Simulation summary

VAgK2S4 (No. 70) was studied in optB86b-vdW, where its ΔE_f equals -1.01 eV per atom.
Within PBEsol+U, on the crystal relaxed again in that, α-Mn3O4 is found to have a maximum phonon frequency at Γ with the non-analytical term correction of 676 1/cm.
Within BLYP, rock-salt AgBr (No. 225) is found to have an ε_s of 26.1. In the lab, it shows a static permittivity of 12.4 (bromirite).
Fe4Bi2O9 (No. 55) was studied in B3LYP, where its calculated minimum direct energy gap equals 3.51 eV. Measurements on Fe4Bi2O9 (Pbam) find a smallest direct gap of 2.8 eV (film, optical).
Zr2La2O7 pyrochlore was studied in PBE0, where its elastic stiffness coefficient c33 equals 288 GPa, its elastic stiffness coefficient c44 equals 95.5 GPa and its elastic stiffness coefficient c66 equals 95.5 GPa.
monoclinic ThC2 was studied in OFR2, where its V/N equals 15.3 Å³ per atom. Experimentally, it has a volume of 14.69 Å³/atom (diffraction).
IrHo (No. 221) was studied in OFR2, where its ΔE_f equals -0.91 eV per atom. Experimentally, it has a formation enthalpy of -0.836 eV/atom (298 K, high temperature calorimetry).
Within rVV10, zircon-type ErPO4 (remark: 4f levels left out) is found to have a calculated energy gap of 5.66 eV.
Within revTPSS, beta-RuP4 is found to have a calculated minimum direct energy gap of 1.31 eV. In experiments on it, the band gap is 0.64 eV (h, triclinic, powder, 400 to 550 K, thermal gap, twice the resistivity activation energy, resistivity vs temperature).
famatinite-type Cu3SbSe4 was studied in rVV10, where its lattice parameter a equals 5.765 angstrom and its cell parameter along the c axis equals 11.513 angstrom. As measured, Cu3SbSe4 (I-42m) has a = 5.654, c = 11.256 Å (tetragonal).
Within RPBE, Ba4Ru3O10 (Cmce) is found to have a shear modulus of a randomly oriented polycrystal of 34.5 GPa, a polycrystalline Young's modulus E of 91.1 GPa, an orientation-averaged Poisson's ratio of 0.321, an elastic stiffness coefficient c11 of 144 GPa, an elastic stiffness coefficient c12 of 66.0 GPa and an elastic stiffness coefficient c13 of 51.5 GPa.
Within r2SCAN+D3, skutterudite Ru4PrP12 is found to have a V/N of 15.3 Å³ per atom.